Q: What does HSE06 give for delta-AuSn (P63/mmc) (+0.5% uniaxial strain along [11-20]) (remark: doubtful: differences from other cells or methods may come from unequal k-meshes, smearings or other settings)?
A: The cell volume per atom is 23.1 Å³ per atom.
Measurements on unstrained AuSn (P63/mmc) find a volume of 22.35 Å³/atom (diffraction).